Calculated properties

We ran LDA on HfZrMn4 (P63mc) (no spin) and found that its electronic density of states near the Fermi level (within about 0.4 eV) is 1.345 states/eV per atom.

We ran PBEsol on Ta₄CN (P3̄) and found that its electronic density of states near the Fermi level (within about 0.4 eV) is 0.327 states/eV per atom and its total energy with respect to the P31m-ordered phase is -5.816 meV atom⁻¹.

We ran PBE on VTaGe₄ (Pmc2₁) (-1% uniaxial strain parallel to [001]) and found that its electronic density of states near the Fermi level (within about 0.4 eV) is 0.579 states/eV per atom.

We ran PBEsol on Ni₃In₅Sn₃Sb (Amm2) and found that its electronic density of states near the Fermi level (within about 0.4 eV) is 0.433 states/eV per atom.

We ran r2SCAN on Zr₄SeTe₇ (P3m1) (fixed Mo₄SeTe₇ cell) and found that its electronic density of states near the Fermi level (within about 0.4 eV) is 0.767 states/eV per atom.

In experiments on unstrained Sr4Fe4O11 (Cmmm), the ordered moment is 3.55 μB (for Fe, the largest, as the other Fe site stays paramagnetic). We ran PBEsol on Sr4Fe4O11 (Cmmm) (-3% uniaxial strain along [001]) and found that its electronic density of states near the Fermi level (within about 0.4 eV) is 0.392 states/eV per atom, its spin polarization around the Fermi energy is -30.30 %, its largest local magnetic moment (spin contribution) is 2.688 Bohr magnetons, its ΔE vs. the undeformed cell is 8.226 meV atom⁻¹ and its σ (uniaxial, tension positive) is -7.781 GPa.

We ran PBEsol on TiMo2Ni9 (R3m) (+1% uniaxial strain along [0001]) and found that its electronic density of states near the Fermi level (within about 0.4 eV) is 0.848 states/eV per atom, its ΔE vs. the undeformed cell is 1.120 meV atom⁻¹ and its σ (uniaxial, tension positive) is 3.204 GPa.

When Mo3ReS8 (P-6m2) (at 1.5 GPa) is calculated with GFN1-xTB (tight binding) (remark: doubtful: it relaxed to a cell whose proportions differ from the given one's by over 8%), the electronic density of states near the Fermi level (within about 0.4 eV) is 0.207 states/eV per atom.